Computed values

The (0001) surface of carbon dioxide (CO₂) (P3₁21, trigonal) (7.7 Å thick film) was studied in PBE0@PBE, where its valence band maximum below the vacuum level equals 11.03 eV.
AgAl (P6̄m2, hexagonal) was studied in MACE-MPA-0 (machine-learned potential), where its average volume per atom equals 16.9 A^3/atom. In the lab, AgAl (R-3m) shows a volume of 17.18 Å³/atom (diffraction).
Within PBEsol, a neutral W-site vacancy in Ta₂W₂CN (P2/m, monoclinic) (24 atoms per supercell) is found to have an average outward displacement of the defect's nearest neighbors of 0.014 Å and a maximum host-atom displacement of 0.060 Å.
Within PBEsol, the (112̄0) CdHgSe₂ surface (P3m1, trigonal) (6.5 Å thick film) is found to have a valence band maximum below the vacuum level of 5.67 eV.
Within PBE, the (112̄0) Ag₂LiCl₂Br surface (P3m1, trigonal) (3.8 Å thick film) is found to have a valence band maximum below the vacuum level of 6.13 eV.
Within GLLB-SC, B₃As₂Sb (Imm2, orthorhombic) is found to have a calculated energy gap of 1.19 eV.
Within HSE06@PBE, 4H-SiC (P63mc) is found to have a calculated energy gap of 3.16 eV. Measurements on SiC (P63mc) find a band gap of 3.23 eV (4H, indirect).
Within PBE, SnSi₅Ge₆ (P4̄m2, tetragonal) is found to have a C13 of 42.79 GPa, a C33 of 118.6 GPa and a C44 of 59.14 GPa.
Within r²SCAN, a neutral Ge-site vacancy (site 1 of 3) in Sn₅SiGe₆ (P31m, trigonal) (36-atom supercell, referenced to the pure elements) (remark: doubtful: it includes the strain energy of another functional's geometry) is found to have a defect formation energy of 2.10 eV.
Within PBEsol, a neutral Sc-site vacancy in YSc (P6̄m2, hexagonal) (biaxial ε_∥ = -2.4% on (0001), 36 atoms/cell) is found to have a DOS within ~0.4 eV of E_F of 1.685 states/eV per atom.
GeSi₂C₂Sn (P3m1, trigonal) was studied in PBEsol, where its a equals 3.486 Å, its c lattice constant equals 8.748 Å, its crystal density equals 4.897 g/cm^3, its mean nearest-neighbour distance equals 1.992 Å and its shortest interatomic distance equals 1.861 Å.
Within PBEsol, CaCdC2O6 (R-3) is found to have an a of 4.986 Å and a c lattice constant of 16.49 Å.
Ga substituting for Si in Y2AlSi2 (Immm) (10% Ga) was studied in PBE, where its DOS within ~0.4 eV of E_F equals 0.484 states/eV per atom.
Within PBE, the (100) surface of zirconium silicon sulfide (ZrSiS) (P4/nmm, tetragonal) (5.3 Å thick film) (remark: doubtful: it includes the strain energy of another functional's geometry) is found to have a surface formation energy of 1.73 J/m2.
the (112̄0) TaNbN₂ surface (P6̄m2, hexagonal) (8.9 Å thick film) was studied in PBE, where its work function Φ equals 4.27 eV.
Within HSE03, a sheet of Sb2Te3 (R-3m) (3 layers) is found to have an electron affinity χ of 4.33 eV.